orthorhombic Al<sub>3</sub>PAs<sub>2</sub> [Imm2] / GFN1-xTB (tight binding) / VRH shear modulus G 31.83 GPa / E<sub>Hill</sub> 82.66 GPa / ν<sub>H</sub> 0.298 / H<sub>V</sub> (empirical estimate) 4.807 GPa / longitudinal sound speed in the polycrystalline material 5.733 km/s / S-wave velocity of the polycrystalline material 3.074 km/s
hexagonal ZrCo<sub>6</sub>Ge<sub>3</sub>Si<sub>3</sub> [P-6m2], 1.5 GPa / DFT (r2SCAN) / volume 12 Å³ per atom
alpha-quartz silica, 1.5 GPa / DFT-PBEsol / change in cell volume -4.191 %
rhombohedral InGa<sub>2</sub>Al<sub>2</sub>Sb<sub>5</sub> [R3m], -2% biaxial strain parallel to (0001) / DFT-PBE / cell parameter a 4.369 Å / unit-cell parameter c 55.21 Å / crystal density 5.006 g/cm^3 / mean nearest-neighbor separation 2.690 Å / minimum first-shell distance around Al 2.682 Å / longest Al bond length in the first coordination shell 2.701 Å
trigonal Al<sub>8</sub>P<sub>2</sub>As<sub>3</sub>Sb<sub>3</sub> [P3m1] / MACE-MPA-0 (machine-learned potential) / volume 25 Å³ per atom
In2TeS [Fmmm], -1.6% biaxial strain in the (001) plane / DFT-PBEsol / volume 27 Å³ per atom
hexagonal tungsten disilicide, +1% biaxial strain parallel to (11-20) / r²SCAN+rVV10 / volume 13 Å³ per atom; vs experiment: unstrained WSi2 (I4/mmm): volume 13.48 Å³/atom (diffraction)
TaMoCN [P3m1] / optB86b-vdW (remark: doubtful: it includes the strain energy of another functional's geometry) / ΔE<sub>f</sub> -0.6 eV per atom